## ordered InP0.5As0.5 [#156]
DFT (PBEsol) results
remark: doubtful: the gap is so narrow that the bands may be crossed or inverted
calculated band gap: 0.04 eV

## Ti3VAl2N2 [P-3m1], P-3m1 order with 0% unlike pairs
MACE-MPA-0 (machine-learned potential) results
formation energy: -1.08 eV/atom

## C5H13Cl3N2Zn [#4], at 4 GPa
HSE06+D3 results
volume: 9.2 Å³/atom
observed: C5H13Cl3N2Zn (P21) at ambient pressure: volume 11.21 Å³/atom (293 K, diffraction)

## Sn3SiO8 [I-42m]
HSE06 hybrid DFT results
volume: 10.5 Å³/atom

## 1T-niobium(IV) selenide
HSE06+D3(BJ) results
density of states within about 0.2 eV of the Fermi level: 0.415 states/eV per atom
mean Fermi velocity: 6.553 10⁵ m/s

## AlGa6NSb6 [#44]
HISS results
calculated band gap: 0.00 eV

## Al2Fe2La2C [#12]
r2SCAN meta-GGA results
formation energy: -0.20 eV/atom

## Cu2Fe3 [#164]
EAM (force field) results
bulk modulus: 133 GPa

## Mo3Ta4 [#107]
r2SCAN meta-GGA results
formation energy: -0.13 eV/atom

## Mo3Co2NiSi3 [P3m1], -1% uniaxial strain along [1-100]
PET-OMat-S (machine-learned potential) results
volume: 14.4 Å³/atom

## Nb3ScYC4 [#8], -2.4% biaxial strain in the (001) plane
r2SCAN meta-GGA results
lattice constant a: 10.41 Å
lattice constant b: 3.132 Å
lattice constant c: 8.156 Å
density: 6.479 g/cm³
mean distance to the nearest neighbour: 2.183 Å
shortest distance from Sc to its first shell of neighbours: 2.212 Å

## Mo4Co2Ta3 [#164], on the lattice of Ta3W2Mo4
HSE06 hybrid DFT results
density of states within about 0.2 eV of the Fermi level: 0.683 states/eV per atom
spin polarisation near the Fermi level: 22.63 %
largest spin moment on one atom: 2.185 μB

## Fe2YC2 [#139]
DFT (PBEsol) results
density of states within about 0.2 eV of the Fermi level: 0.517 states/eV per atom
shear modulus (Hill average): 103.0 GPa
Young's modulus (Hill average): 259.0 GPa
elastic constant C11: 357.7 GPa
elastic constant C12: 90.87 GPa
elastic constant C13: 118.2 GPa

## C3H6CrN2O6 [P21/m], -1.5% biaxial strain in the (001) plane
r²SCAN+rVV10 results
lattice constant a: 7.372 Å
lattice constant b: 6.254 Å
lattice constant c: 8.143 Å
density: 2.069 g/cm³
mean distance to the nearest neighbour: 1.194 Å
shortest distance from Cr to its first shell of neighbours: 1.561 Å

## vanadium trichloride, freestanding sheet, on the lattice of TiCl3
DFT (PBEsol) results
magnetic moment: 0.50 μB/atom

## NiCu5Co4 [#10], -0.8% uniaxial strain along [100]
EAM (force field) results
volume: 11.4 Å³/atom

## Ni2CoCuIn2 [P3m1]
DFT (PBEsol) results
magnetic moment: 0.13 μB/atom

## iron tribromide [#148], at 1 GPa
HISS results
magnetic moment: 0.00 μB/atom

## VN4 [#2]
PET-OMat-S (machine-learned potential) results
remark: not the ground state
formation energy: 0.21 eV/atom

## anticotunnite dilithium oxide, +0.75% uniaxial strain along [001]
PBEsol+D3(BJ) results
remark: doubtful: the differences between the cells may be largely numerical noise or rounding
electron effective mass: 0.76 m_e

## BiLaCa2O6 [#12]
DFT (PBEsol) results
electron effective mass: 0.55 m_e

## SnCo7 [#225], on the lattice of Rh7Sn
OFR2 results
density of states within about 0.2 eV of the Fermi level: 0.905 states/eV per atom
spin polarisation near the Fermi level: -52.58 %
largest spin moment on one atom: 1.880 μB

## CoRhPtNi [Pmmm]
DFT (PBEsol) results
density of states within about 0.2 eV of the Fermi level: 1.264 states/eV per atom
mean Fermi velocity: 3.147 10⁵ m/s
spin polarisation near the Fermi level: -30.35 %
largest spin moment on one atom: 1.874 μB

## AuSrO2 [#65]
vdW-DF-cx results
density of states within about 0.2 eV of the Fermi level: 0.102 states/eV per atom